Crystal & Space group & System & Method & Remark & Result & measured \\
\hline
Cl1 F1 I1 La1 & R3m & - & r2SCAN+D3(BJ) & without LO-TO splitting & top zone-centre optical mode 304 cm^-1 & - \\
Al5 As1 N2 P2 & I-4m2 & - & PET-MAD-S 1.6 (machine-learned potential) & - & average volume per atom 16 Å3/atom & - \\
Ca2 N4 Sn1 Zr1 & P2/m & - & HSE12s & - & effective mass of electrons 0.40 m0 & - \\
Al3NP2 & Imm2 & - & MACE-MPA-0 (machine-learned potential) & - & average volume per atom 17 Å3/atom & - \\
As1 Li1 Sr1 & P6_3/mmc & - & GGA-PBEsol & - & average volume per atom 23 Å3/atom & As1 Li1 Sr1 (Pnma): volume = 23.13 Å³/atom (295 K, diffraction) \\
Cd2 Mg1 S2 Te1 & P3m1 & - & MS1 & - & formation enthalpy -0.8 eV per atom & - \\
Al5 Pt1 Ru4 & P4/mmm & - & GGA-PBEsol & - & room-temperature resistivity 12 uOhm cm & - \\
Cl8 In1 K2 Tl1 & I-4 & under an applied pressure of 3 GPa & DFT-LDA & - & calculated minimum direct energy gap 2.370 eV & - \\
As4 Ga5 Sb1 & I-4m2 & - & HISS & - & calculated minimum direct energy gap 1.410 eV; directional harmonic mean hole mass ⟨1/m_h*⟩⁻¹ 0.156 m0 & - \\
Ir1 Mo1 Zn1 & P4mm & - & GGA-PBEsol & - & lowest optical-branch frequency at the BZ center (negative for an imaginary mode) 80.24 cm^-1; 300 K lattice-scattering resistivity in the basal plane 13.39 uOhm cm; c-axis ρ_e-ph at room temperature 30.18 uOhm cm; λ_ep 0.456; electronic mean free path at room temperature 9.552 nm & - \\
In7P2As3Sb2 & R3m & - & r2SCAN+SOC & doubtful: it includes the strain energy of another functional's geometry & formation enthalpy -0.3 eV per atom & - \\
Al3GaPAs3 & R3m & - & GGA-PBEsol & - & bulk modulus B 75 GPa & - \\
F6 Ga1 Tl1 & R-3 & - & r²SCAN & - & lowest optical-branch frequency at the BZ center (negative for an imaginary mode) 120.7 cm^-1; mean clamped-ion dielectric constant 2.554; static refractive index n(0) averaged over directions 1.598; birefringence (n_e − n_o) 0.023 & - \\
Al5 As1 N3 P1 & Imm2 & - & HSE & - & formation enthalpy -0.9 eV per atom & - \\
Al1 Mn1 Os1 & P4/nmm & - & PBEsol+DMFT & - & maximum long-time d-shell magnetic moment in the paramagnetic phase 0.550 Bohr magnetons; maximum instantaneous local moment of a d shell 2.042 Bohr magnetons; quasiparticle mass enhancement factor m*/m_b 1.373 & - \\
In1 Pd2 Zn1 & Fm-3m & - & r²SCAN & - & D_calc 10.36 g/cm3; mean nearest-neighbour distance 2.735 angstrom; a-axis lattice constant 6.317 angstrom; average distance from the Zn site to its 8 nearest neighbors 2.735 angstrom & - \\
CuSc2AsS2 & I-4m2 & - & N12 & - & effective mass of electrons 1.11 m0 & - \\
Ba4 C2 Cu1 Li1 O10 & I-42m & - & HSE & - & lowest optical-branch frequency at the BZ center (negative for an imaginary mode) 44.13 cm^-1 & - \\
Ga2 In3 N5 & R3m & - & GGA-PBEsol & - & average volume per atom 14 Å3/atom & - \\
CaAlIn5 & P4/mmm & - & r²SCAN & - & 300 K lattice-scattering resistivity in the basal plane 15.57 uOhm cm; c-axis ρ_e-ph at room temperature 16.00 uOhm cm; λ_ep 0.632; electronic mean free path at room temperature 8.393 nm & - \\
Ag1 Ge1 P3 Si1 & Cm & - & r²SCAN & - & lowest optical-branch frequency at the BZ center (negative for an imaginary mode) 45.22 cm^-1; lattice thermal conductivity at room temperature, averaged over x, y and z 11.26 W/m·K; isotopically pure lattice thermal conductivity κ_pure at room temperature, averaged over x, y and z 11.49 W/m·K & - \\
Ga3 In1 N4 & P3m1 & - & GGA-PBEsol & - & average volume per atom 12 Å3/atom & - \\
Al2 N4 Sn1 Zn1 & Pm & - & HSE & - & calculated band-gap energy 2.2 eV & - \\
La5 O12 Si2 & C2/m & - & r²SCAN & - & electronic density of states near the Fermi level (within about 0.4 eV) 0.554 states/eV per atom; maximum zone-centre phonon frequency ω_max of the modelled cell 699.4 cm^-1 & - \\
CdBeZn2S4 & R3m & - & HSE12 & - & calculated minimum direct energy gap 3.280 eV & - \\
strontium aluminum niobate (Sr2AlNbO6) & I4/m & under uniaxial strain of +1.2% in the [110] direction & MACE-MPA-0+D3(BJ) (machine-learned potential) & - & average volume per atom 12 Å3/atom & - \\
Pd1 Pt8 & I4/mmm & - & GGA-PBEsol & - & elastic modulus C33 345.9 GPa; elastic modulus C44 79.35 GPa; Poisson's ratio ν_H in the Hill approximation 0.391; polycrystalline P-wave velocity 4.233 km/s; polycrystalline transverse sound velocity 1.793 km/s; Debye temperature Θ_D from the average sound velocity 244.9 K & - \\
La1 Ni1 Y2 & P4mm & - & PET-OMat-S (machine-learned potential) & - & formation enthalpy -0.1 eV per atom & - \\
Al1 Cl6 Cs2 Li1 & Fm-3m & +2.25% (111) biaxial strain, out-of-plane dimension fixed & HSE & - & calculated minimum direct energy gap 5.237 eV; strain-induced change in total energy 4.242 meV/atom; average of the two in-plane principal stresses (tension taken as positive) 1.079 GPa & - \\
TaNi6Sn & P4/mmm & on the lattice of TaPt6Sn & WC & - & electronic density of states near the Fermi level (within about 0.2 eV) 0.725 states/eV per atom & - \\
Au2 Ga2 S1 Se3 & Cm & - & r²SCAN & - & total (electronic + ionic) dielectric constant 9 & - \\
B2 Cd1 Ge1 O6 & R-3 & - & HSE & - & calculated minimum direct energy gap 5.770 eV; directional harmonic mean hole mass ⟨1/m_h*⟩⁻¹ 1.607 m0; Hill-averaged shear modulus G_H 74.20 GPa; modulus of elasticity (Hill average) 193.1 GPa; elastic modulus C11 366.5 GPa; elastic modulus C12 127.1 GPa & - \\